First-principles data

1. SrRuCoAs2 [I-4m2]: r2SCAN meta-GGA lattice constant a 3.968 Å, lattice constant c 12.12 Å
2. AlO4V [Pnc2, #30], N(O) defect (next to 2 Al and 1 V), site fraction 1/16: HSE06 hybrid DFT lattice constant a 4.666 Å, lattice constant b 4.349 Å, lattice constant c 5.476 Å, mean distance from the doped site to its 3 nearest neighbours 1.962 Å, change in volume per atom 1.214 %
3. ScTiCu4Al2 [Fddd]: r2SCAN meta-GGA lattice constant a 8.578 Å, lattice constant b 8.583 Å, lattice constant c 12.13 Å
4. Ba2AgZn3Sb4 [C222]: DFT (PBEsol) lattice constant a 7.032 Å, lattice constant b 7.044 Å, lattice constant c 10.35 Å
5. MgPb4S5 [C2/m, #12], Au(Pb) defect (site 1 of 2), site fraction 1/12: r2SCAN meta-GGA lattice constant a 7.065 Å, lattice constant b 4.043 Å, lattice constant c 17.23 Å, mean distance from the doped site to its 6 nearest neighbours 2.905 Å, change in volume per atom -1.445 %
6. As2Ga4InSb3 [Cm, #8], P(Sb) defect (next to 4 Ga), site fraction 1/9: r2SCAN meta-GGA lattice constant a 7.327 Å, lattice constant b 21.20 Å, lattice constant c 4.220 Å, mean distance from the doped site to its 4 nearest neighbours 2.424 Å, change in volume per atom -2.329 %
7. IrTa [Pmma, #51]: r2SCAN meta-GGA lattice constant a 13.78 Å, lattice constant b 2.862 Å, lattice constant c 4.827 Å; vs measured: a = 13.661, b = 2.83, c = 4.803 Å (diffraction, on the paper's own axes)
8. Co4InS8 [F-43m, #216]: DFT (PBEsol) lattice constant a 9.631 Å, density 4.514 g/cm³, mean distance to the nearest neighbour 2.244 Å, shortest distance between two atoms 2.208 Å
9. TaCo4 [I4/m]: DFT (PBEsol) lattice constant a 5.696 Å, lattice constant c 3.538 Å, density 12.06 g/cm³, mean distance to the nearest neighbour 2.421 Å, mean distance from Ta to its 12 nearest neighbours 2.560 Å
10. Be4CdTe8Zn3 [P3m1, #156]: r2SCAN meta-GGA lattice constant a 4.179 Å, lattice constant c 27.86 Å
11. Ir4Rh5 [I4/mmm, #139]: r2SCAN meta-GGA lattice constant a 8.104 Å, lattice constant c 3.819 Å, density 17.00 g/cm³, mean distance to the nearest neighbour 2.679 Å, shortest distance between two atoms 2.661 Å
12. CoSe2 [P-3m1]: r2SCAN+rVV10 lattice constant a 3.449 Å, lattice constant c 5.174 Å, density 6.756 g/cm³, mean distance to the nearest neighbour 2.354 Å, mean spacing of the layers 5.174 Å; vs measured: CoSe2 (Pa-3): density = 7.1618 g/cm³ (300 K)
13. WCr2 [P63/mmc]: r2SCAN meta-GGA lattice constant a 4.784 Å, lattice constant c 7.822 Å, density 12.33 g/cm³, mean distance to the nearest neighbour 2.489 Å, shortest distance between two atoms 2.342 Å
14. Ti2PtNiGe2 [P-4m2], As substituting for Ge, 1 in 8: r2SCAN meta-GGA lattice constant a 4.067 Å, lattice constant c 5.875 Å, mean distance from the doped site to its 10 nearest neighbours 2.751 Å, change in volume per atom 0.041 %
15. F6Fr2NaTl [Fm-3m, #225]: r2SCAN meta-GGA lattice constant a 9.105 Å
16. CdCeCsSe3 [Cmcm, #63], Rb(Cs) defect, site fraction 1/6: DFT (PBEsol) lattice constant a 4.355 Å, lattice constant b 15.70 Å, lattice constant c 11.26 Å, mean distance from the doped site to its 13 nearest neighbours 3.934 Å, change in volume per atom -0.624 %
17. Al2Se3 [P3m1, #156]: r2SCAN+D3(BJ) lattice constant a 3.745 Å, lattice constant c 9.402 Å, density 4.229 g/cm³, mean distance to the nearest neighbour 2.408 Å, mean spacing of the layers 9.402 Å; vs measured: Al2Se3 (α): density = 3.9 g/cm³ (300 K)
18. SSe3SnTi [Pm, #6]: r2SCAN+D3(BJ) lattice constant a 6.024 Å, lattice constant b 3.637 Å, lattice constant c 6.483 Å, density 5.093 g/cm³, mean distance to the nearest neighbour 2.551 Å, β of the conventional cell 91.08 °
19. Zr4Zn3Al [P4/mmm]: r2SCAN meta-GGA lattice constant a 3.124 Å, lattice constant c 15.21 Å
20. Mg2SnTi [P4/mmm, #123]: r2SCAN meta-GGA lattice constant a 4.228 Å, lattice constant c 4.416 Å
21. Na2SbScSe4 [P2/m, #10], Sn(Sb) defect, site fraction 1/4: r2SCAN meta-GGA lattice constant a 7.037 Å, lattice constant b 4.010 Å, lattice constant c 7.281 Å, mean distance from the doped site to its 6 nearest neighbours 2.842 Å, change in volume per atom -0.349 %
22. BrNZn2 [Pna2_1, #33]: r2SCAN meta-GGA lattice constant a 6.208 Å, lattice constant b 7.636 Å, lattice constant c 6.086 Å; vs measured: a = 6.222, b = 7.65, c = 6.094 Å (293 K, X-ray diffraction, on the paper's own axes)
23. Au2Ti [I4/mmm, #139], Zn(Au) defect, site fraction 1/18: r2SCAN meta-GGA lattice constant a 3.429 Å, lattice constant c 8.572 Å, mean distance from the doped site to its 10 nearest neighbours 2.805 Å, change in volume per atom -0.430 %
24. Ba5Sr2 [R-3m, #166]: r2SCAN meta-GGA lattice constant a 7.063 Å, lattice constant c 30.24 Å, density 3.286 g/cm³, mean distance to the nearest neighbour 4.271 Å, shortest distance between two atoms 4.254 Å